Formula  Space group  Case  expt.  Theory  Remark  Result
Na1 Nd1 O2  I4$_1$/amd, No. 141  -  -  r2SCAN  -  maximum site-projected spin moment 2.919 μ_B
Al3 Ni1 Pt1  P3m1, No. 156  ε_[1$\bar{1}$00] = +1.6%, uniaxial  -  MACE-MPA-0 (machine-learned potential)  -  mean atomic volume 15.2 Å³/atom
Bi6 Ga1 In5  P$\bar{4}$m2, No. 115  +0.75% (100) biaxial strain  -  PET-OMAD-S (machine-learned potential)  -  strain energy per atom 0.436 meV atom⁻¹; mean biaxial stress (tension positive) 0.274 GPa
Ni2 P2 Sr1 Ti1  R3m, No. 160  -  -  PBEsol  -  density of states N(E) averaged over approximately E$_F$ ± 0.2 eV 0.388 states/eV per atom
Ir1 Pt1 Si1  F$\bar{4}$3m, No. 216  -  -  PBEsol  -  mean atomic volume 16.7 Å³/atom
Ag3 Pd3 Sn2  R$\bar{3}$m, No. 166  -  -  PBE  -  mean atomic volume 18.0 Å³/atom
Fe1 Li2 P2 S6  P312, No. 149  -  -  PET-OMat-S (machine-learned potential)  -  mean atomic volume 19.0 Å³/atom
ordered Ca$_{0.5}$Sr$_{0.5}$SnO$_3$  P4/mmm, No. 123  pressure: 12 GPa  -  RPBE  -  m$_e$* 0.25 m₀
ordered In$_{0.5}$Ga$_{0.5}$Se  -  2D slab  -  PBEsol  doubtful  VBM depth below vacuum 6.07 eV
O6 Pb1 Sr2 Zr1  I4/m, No. 87  -  -  SCAN  doubtful: it includes the strain energy of another functional's geometry  heat of formation -2.81 eV atom⁻¹
Ga1 Ge1 Ta3 V3  R3, No. 146  pressure: 5 GPa  -  PET-MAD-S 1.6 (machine-learned potential)  -  mean atomic volume 14.8 Å³/atom
tungsten dinitride (WN$_2$)  P$\bar{6}$m2, No. 187  ε_[1$\bar{1}$00] = +2%, uniaxial  unstrained WN2 (R-3m): volume 13.18 Å³/atom (diffraction)  PBEsol  -  mean atomic volume 9.5 Å³/atom
Ta1 W2  Fmmm, No. 69  -  -  PBEsol  -  mean atomic volume 16.2 Å³/atom
ordered K$_2$LiAs$_{0.5}$P$_{0.5}$  Amm2, No. 38  under biaxial strain of +3% in the (001) plane, other dimensions fixed  -  HSE06@PBE  -  theoretical energy gap 1.19 eV
C2 Cs2 Pt1  P$\bar{3}$m1, No. 164  -  a = 5.63, c = 5.229 Å (diffraction)  PBEsol  -  volumetric mass density 5.707 g/cm^3; average nearest-neighbor distance 2.214 Å; lattice parameter a 5.598 Å; c-axis length 5.198 Å; mean bond length between the Cs site and its 3 nearest neighbours 3.279 Å
ordered In$_{0.75}$Ga$_{0.25}$Se$_{0.75}$S$_{0.25}$  P3m1, No. 156  -1.6% (0001) biaxial strain  -  PBE+D3(BJ)  -  lattice parameter a 3.856 Å; c-axis length 16.46 Å; volumetric mass density 5.352 g/cm^3; average nearest-neighbor distance 2.567 Å; shortest S–neighbor distance in the first coordination shell 2.529 Å; longest center-to-vertex distance in the S coordination polyhedron 2.529 Å
Si4C3Ge  Pmm2  at 2 GPa  -  GFN1-xTB (tight binding)  -  mean atomic volume 14.2 Å³/atom
ordered MoS$_{0.5}$Se$_{1.5}$  P$\bar{3}$m1, No. 164  under biaxial strain of +1.5% in the (0001) plane, other dimensions fixed  -  GFN1-xTB (tight binding)  doubtful: it relaxed to a cell whose proportions differ from the given one's by over 8%  directionally averaged hole effective mass (harmonic mean) 1.130 m₀; strain energy per atom 4.441 meV atom⁻¹; mean biaxial stress (tension positive) 2.342 GPa
Mo1 S1 Se3 Sn1  P3m1, No. 156  -  -  rVV10  -  density of states N(E) averaged over approximately E$_F$ ± 0.2 eV 0.398 states/eV per atom
Al1 Ga3 In2 Sb6  P3m1, No. 156  -  -  PBEsol  without LO-TO splitting  top zone-centre optical mode 308 1/cm
NiAs-type chromium antimonide  P6$_3$/mmc, No. 194  ferromagnetic  CrSb (NiAs type, P63/mmc): ordered moment 2.8 μB (for Cr, neutron diffraction)  PBEsol  -  density of states N(E) averaged over approximately E$_F$ ± 0.2 eV 0.590 states/eV per atom; Fermi-surface average of v$_F$ 4.400 10⁵ m/s; spin polarization near the Fermi level 22.38 %; maximum site-projected spin moment 2.618 μ_B; Drude plasma energy ħω_p averaged over directions 4.299 eV; unscreened plasma energy in the basal plane 4.296 eV
P2 S6 Zr1  Fdd2, No. 43  -  -  PET-MAD-S 1.6 (machine-learned potential)  -  heat of formation -0.84 eV atom⁻¹
Al3 As1 P2  P$\bar{3}$m1, No. 164  +3% (0001) biaxial strain  -  PBEsol  -  mean atomic volume 17.2 Å³/atom
PbZnBiBr  P-6m2  -  -  LDA  without LO-TO splitting  top zone-centre optical mode 314 1/cm